[PBE] C₁₁Si (Cm, no. 8): wavenumber of the lowest-lying optical phonon at the Brillouin zone centre (negative if imaginary) = 317.8 cm⁻¹
[MACE-MPA-0+D3(BJ) (machine-learned potential)] tetragonal SrTiO₃: wavenumber of the lowest-lying optical phonon at the Brillouin zone centre (negative if imaginary) = -70.49 cm⁻¹
[PBEsol] B₆P (R3̄m, no. 166), (101̄0) biaxial strain, ε_∥ = +2%, ε_⊥ = 0: wavenumber of the lowest-lying optical phonon at the Brillouin zone centre (negative if imaginary) = 322.2 cm⁻¹, average high-frequency dielectric constant = 7.646, direction-averaged n(0) = 2.765 [measured: unstrained B6P (R-3m): refractive index = 2.8 (at 589 nm, in the basal plane, 300 K)]
[EAM (force field)] Fe3Co4PtPd4 (Pmm2): wavenumber of the lowest-lying optical phonon at the Brillouin zone centre (negative if imaginary) = 77.45 cm⁻¹
[PET-MAD-S 1.6 (machine-learned potential)] CdBeF₄ (Cmmm, no. 65): wavenumber of the lowest-lying optical phonon at the Brillouin zone centre (negative if imaginary) = -452.2 cm⁻¹
[PET-MAD-S 1.6+D3(BJ) (machine-learned potential)] Sr₂InNbN₄ (C2/m, no. 12): wavenumber of the lowest-lying optical phonon at the Brillouin zone centre (negative if imaginary) = -220.6 cm⁻¹
[MACE-MPA-0 (machine-learned potential)] C (Fd3̄m, no. 227), -3% axial strain in the [001] direction: wavenumber of the lowest-lying optical phonon at the Brillouin zone centre (negative if imaginary) = 1172 cm⁻¹
[PBEsol] GaAl3As3Sb (R3m): wavenumber of the lowest-lying optical phonon at the Brillouin zone centre (negative if imaginary) = 43.29 cm⁻¹
[PBE] Ca₂AuAs (Fm3̄m, no. 225): wavenumber of the lowest-lying optical phonon at the Brillouin zone centre (negative if imaginary) = 62.46 cm⁻¹
[rev-vdW-DF2] PdHf₂ (Fm3̄m, no. 225), cell parameters taken from PdAl₂: wavenumber of the lowest-lying optical phonon at the Brillouin zone centre (negative if imaginary) = 189.4 cm⁻¹
[r2SCAN] RuO₂ (P4₂/mnm, no. 136), +1% axial strain in the [001] direction: wavenumber of the lowest-lying optical phonon at the Brillouin zone centre (negative if imaginary) = 187.1 cm⁻¹
[PBE] InPS₄ (I4̄, no. 82), (001) in-plane biaxial strain of +1%: wavenumber of the lowest-lying optical phonon at the Brillouin zone centre (negative if imaginary) = 75.90 cm⁻¹, average high-frequency dielectric constant = 5.310, direction-averaged n(0) = 2.304, signed birefringence (n_ε − n_ω) = 0.071 [measured: unstrained InPS4 (I-4): refractive index = 2.3963 (at 546 nm, in the basal plane)]
[PET-OMat-S (machine-learned potential)] Mn6CuAlC2 (P4/mmm): wavenumber of the lowest-lying optical phonon at the Brillouin zone centre (negative if imaginary) = 121.8 cm⁻¹
[PBEsol] TaRu₃ (Pm3̄m, no. 221), +1% axial strain in the [110] direction: wavenumber of the lowest-lying optical phonon at the Brillouin zone centre (negative if imaginary) = 122.9 cm⁻¹
[PBE] TaNbGe (P3m1): wavenumber of the lowest-lying optical phonon at the Brillouin zone centre (negative if imaginary) = 127.0 cm⁻¹
[GFN1-xTB (tight binding)] Sn₂Si₄CGe₅ (P1, no. 1): wavenumber of the lowest-lying optical phonon at the Brillouin zone centre (negative if imaginary) = 35.22 cm⁻¹
[PBE] ordered Mg₀.₂₅Hg₀.₂₅Zn₀.₅O (P3m1, no. 156), shear strain of +2.25% between the [0001] and [11̄00] directions: wavenumber of the lowest-lying optical phonon at the Brillouin zone centre (negative if imaginary) = 24.25 cm⁻¹
[PET-OMat-S (machine-learned potential)] L10 NiFe: wavenumber of the lowest-lying optical phonon at the Brillouin zone centre (negative if imaginary) = 203.4 cm⁻¹
[PBE] CuAu-ordered Ga2SbAs (P-4m2), +1.12% shear strain between [110] and [001]: wavenumber of the lowest-lying optical phonon at the Brillouin zone centre (negative if imaginary) = 59.88 cm⁻¹
[Buckingham (force field)] anatase TiO₂ (I4₁/amd, no. 141), +1% axial strain in the [110] direction: wavenumber of the lowest-lying optical phonon at the Brillouin zone centre (negative if imaginary) = 219.7 cm⁻¹
[LDA] Li₂HfO₃ (C2/m, no. 12), (001) in-plane biaxial strain of +1%: wavenumber of the lowest-lying optical phonon at the Brillouin zone centre (negative if imaginary) = 219.1 cm⁻¹, average high-frequency dielectric constant = 3.791, direction-averaged n(0) = 1.947
[PBEsol] GaAl₂N₃ (P3m1, no. 156), uniaxial strain ∥ [0001]: +3%, transverse dimensions constant: wavenumber of the lowest-lying optical phonon at the Brillouin zone centre (negative if imaginary) = 144.6 cm⁻¹, average high-frequency dielectric constant = 5.087, direction-averaged n(0) = 2.256, signed birefringence (n_ε − n_ω) = 0.029 [measured: GaAl2N3 (alloy, P63mc): refractive index = 2.211 (film, along c, prism coupling at 632.8 nm)]
[LDA] KRbAu2 (Fm-3m): wavenumber of the lowest-lying optical phonon at the Brillouin zone centre (negative if imaginary) = 34.68 cm⁻¹
[r2SCAN] CuAu-I ordered In₀.₅Ga₀.₅As (P4̄m2, no. 115), (001) in-plane biaxial strain of +1.6%: wavenumber of the lowest-lying optical phonon at the Brillouin zone centre (negative if imaginary) = 68.32 cm⁻¹
[SevenNet-0+D3(BJ) (machine-learned potential)] ordered In₀.₅Al₀.₅P₀.₅As₀.₅ (P3m1, no. 156), (0001) in-plane biaxial strain of +1%: wavenumber of the lowest-lying optical phonon at the Brillouin zone centre (negative if imaginary) = 64.41 cm⁻¹
[PET-OMAD-S (machine-learned potential)] Sc₅AlN₆ (P31m, no. 157): wavenumber of the lowest-lying optical phonon at the Brillouin zone centre (negative if imaginary) = 141.9 cm⁻¹
[SevenNet-0 (machine-learned potential)] TiLuAl2O6 (P4/mmm): wavenumber of the lowest-lying optical phonon at the Brillouin zone centre (negative if imaginary) = -362.0 cm⁻¹
[PET-MAD-S 1.6 (machine-learned potential)] BaCdBiF (P4/nmm, no. 129), +2% axial strain in the [001] direction: wavenumber of the lowest-lying optical phonon at the Brillouin zone centre (negative if imaginary) = 43.75 cm⁻¹
[MACE-MPA-0 (machine-learned potential)] TaVO₄ (P2₁/c, no. 14): wavenumber of the lowest-lying optical phonon at the Brillouin zone centre (negative if imaginary) = 73.10 cm⁻¹
[LDA] ScPbPCl₂ (P6̄m2, no. 187): wavenumber of the lowest-lying optical phonon at the Brillouin zone centre (negative if imaginary) = -113.5 cm⁻¹
[REBO (force field)] MoS₂, isolated sheet, uniaxial strain of +2% parallel to the shortest primitive vector: wavenumber of the lowest-lying optical phonon at the Brillouin zone centre (negative if imaginary) = 281.3 cm⁻¹
[PET-OMat-S (machine-learned potential)] NiCo2Si (Fm-3m): wavenumber of the lowest-lying optical phonon at the Brillouin zone centre (negative if imaginary) = 204.4 cm⁻¹